First-principles data

Q: What does r2SCAN give for intermetallic MnFeCo$_{4}$Ga$_{2}$ (space group R3m) (+1.2% (11$\bar{2}$0) biaxial strain)?
A: The net spin moment is 1.26 μB/atom.

As measured, Fe3S4 (Fd-3m) has a saturation moment per atom of 0.4843 μB (powder, 10 K, magnetometry).
Q: What does PBEsol give for triiron tetrasulfide (space group C2/m)?
A: The net spin moment is 0.11 μB/atom.

Q: What does PBEsol+SOC give for intermetallic MnPt$_{4}$Co$_{5}$ (space group P4/m)?
A: The net spin moment is 1.26 μB/atom.

Task: estimate the MVS result for scandium chromium hafnium nitride (Sc$_{3}$CrHf$_{3}$N$_{8}$) (space group R$\bar{3}$m).
Answer: net spin moment 0.18 μB/atom

Task: estimate the PBEsol result for CoPtAl2 (space group P21) (+0.75% uniaxial strain along [100]).
Answer: net spin moment 0.16 μB/atom

Q: What does GAM give for intermetallic Co$_{2}$Cu$_{4}$Al (space group C2/m) (-3% (001) biaxial strain)?
A: The net spin moment is 0.37 μB/atom.

Task: estimate the PBEsol+SOC result for potassium cadmium chromium bromide (KCdCrBr$_{6}$) (space group P312) (+1% (0001) biaxial strain).
Answer: net spin moment 0.33 μB/atom

Q: What does rev-vdW-DF2 give for Cs2MoI3Br3 (space group P-3m1) (+2% biaxial strain in the (0001) plane)?
A: The net spin moment is 0.22 μB/atom.

Task: estimate the LDA result for copper vanadium oxide (CuV$_{3}$O$_{8}$) (space group C2/m) (remark: doubtful: the result may have an error that comes from the set-up or the analysis).
Answer: net spin moment 0.00 μB/atom

Q: What does HSE06 give for iron cobalt nitride (FeCo$_{3}$N) (space group Pm$\bar{3}$m) (+2.4% [110] uniaxial strain)?
A: The net spin moment is 1.60 μB/atom.

Task: estimate the PBEsol result for vanadium iron germanide (VFe$_{2}$Ge) (space group I4/mmm).
Answer: net spin moment 0.21 μB/atom

Task: estimate the r2SCAN result for hafnium zirconium chromium nitride (Hf$_{3}$Zr$_{2}$CrN$_{6}$) (space group P2/m) (+2% [100] uniaxial strain).
Answer: net spin moment 0.18 μB/atom

Q: What does PBEsol give for UPdSb2 (space group P4/nmm) (+1% biaxial strain in the (001) plane)?
A: The net spin moment is 0.00 μB/atom.

Q: What does r2SCAN give for LuMn2Sn2 (space group I4/mmm) (-3% biaxial strain in the (100) plane) (remark: not the ground state)?
A: The net spin moment is 0.00 μB/atom.

Task: estimate the HISS result for VZr4S6Se4 (space group P3m1).
Answer: net spin moment 0.07 μB/atom

Q: What does r2SCAN give for Tl2MnF4 (space group I4/mmm)?
A: The net spin moment is 0.71 μB/atom.